DFT results

We ran EV93 on Sb at the Sn position (Sb(Sn)) in SnGeSi4 (No. 119) (1 out of 5) and found that its calculated widest DOS gap near the Fermi level E_F is 0.632 eV and its calculated energy gap between occupied and unoccupied states is 0.000 eV.
We ran PBE0 on K replacing Rb (site 1 of 2) in RbSe (P31m, trigonal) (1/18 substitution) and found that its calculated widest DOS gap near the Fermi level E_F is 2.678 eV and its calculated energy gap between occupied and unoccupied states is 2.678 eV.
We ran HSE06 on cesium potassium selenide (CsKSe5) (No. 8) and found that its calculated widest DOS gap near the Fermi level E_F is 1.536 eV and its calculated energy gap between occupied and unoccupied states is 1.536 eV.
We ran HSE06 on potassium tantalum niobium oxide (K2TaNbO6) (No. 8) and found that its calculated widest DOS gap near the Fermi level E_F is 3.545 eV and its calculated energy gap between occupied and unoccupied states is 3.545 eV. When KTa0.5Nb0.5O3 (alloy) is measured, the band gap is 3.6 eV.
We ran r²SCAN on mercury tungsten oxide (Hg2WO4) (No. 15) and found that its calculated widest DOS gap near the Fermi level E_F is 1.982 eV and its calculated energy gap between occupied and unoccupied states is 1.982 eV.
We ran HSE06 on Rb replacing K in Cs2F6KRh (Fm-3m, cubic) (1/4 substitution) and found that its calculated widest DOS gap near the Fermi level E_F is 4.548 eV and its calculated energy gap between occupied and unoccupied states is 4.548 eV.
When Ge substituting for Hg in HgO (P3221) (1 in 12) is calculated with r2SCAN+rVV10, the calculated widest DOS gap near the Fermi level E_F is 0.459 eV and the calculated energy gap between occupied and unoccupied states is 0.000 eV. Measurements on undoped HgO (Pnma) find a band gap of 2.2 eV.
When Ge at the Se position (Ge(Se)) (site 3 of 3) in orthorhombic ZnCu2SiSe4 (1 out of 16) is calculated with HSE06 (remark: doubtful: this method may have relaxed the cell to another structure than the given one), the calculated widest DOS gap near the Fermi level E_F is 1.049 eV and the calculated energy gap between occupied and unoccupied states is 1.049 eV. In the lab, undoped ZnCu2SiSe4 (orthorhombic, wurtzite-derived, Pmn21) shows a band gap of 2.2 eV.
When Br substituting for Se (site 3 of 4) in Hf3TiSe8 (P-3m1) (1 in 24) is calculated with HSE06+D3(BJ), the calculated widest DOS gap near the Fermi level E_F is 0.744 eV and the calculated energy gap between occupied and unoccupied states is 0.000 eV.
We ran HSE06+D3(BJ) on I substituting for Te (site 1 of 3) in In8Te3Se4S (Pm) (1 in 6) and found that its calculated widest DOS gap near the Fermi level E_F is 0.705 eV and its calculated energy gap between occupied and unoccupied states is 0.000 eV.
We ran PBEsol on Mg at the Al position (Mg(Al)) (site 5 of 7) in Al7As6Sb (No. 8) (1 out of 21) and found that its calculated widest DOS gap near the Fermi level E_F is 0.929 eV and its calculated energy gap between occupied and unoccupied states is 0.000 eV.
When Cl at the Te position (Cl(Te)) in silver aluminum telluride (AgAlTe2) (No. 122) (1 out of 16) is calculated with HSE06, the calculated widest DOS gap near the Fermi level E_F is 1.745 eV and the calculated energy gap between occupied and unoccupied states is 0.000 eV. Measurements on undoped AgAlTe2 (chalcopyrite, I-42d) find a band gap of 2.27 eV (direct).
We ran HSE06 on a neutral O interstitial in In2Ga2P3As (Fmm2) (32-atom cell) and found that its calculated widest DOS gap near the Fermi level E_F is 1.545 eV and its calculated energy gap between occupied and unoccupied states is 1.545 eV.
We ran LDA on Co substituting for Ir in TaIrGe (F-43m) (1 in 8) and found that its calculated widest DOS gap near the Fermi level E_F is 0.895 eV and its calculated energy gap between occupied and unoccupied states is 0.895 eV. Measurements on undoped TaIrGe (cubic half-Heusler (LiAlSi-type), F-43m) find a band gap of 1.64 eV (ceramic, 300 K, UV-vis diffuse reflectance).
When S substituting for Se (next to 4 La and 1 Se) in LaSe2 (C2/m) (1 in 16) is calculated with r²SCAN, the calculated widest DOS gap near the Fermi level E_F is 1.552 eV and the calculated energy gap between occupied and unoccupied states is 1.552 eV. Experiment gives LaSe2 (P21/c) a band gap of 1.06 eV (film, optical transmission).
We ran r²SCAN on Sb at the Ge position (Sb(Ge)) (site 2 of 3) in TiGe3O8 (No. 47) (1 out of 9) (remark: doubtful) and found that its calculated widest DOS gap near the Fermi level E_F is 1.997 eV.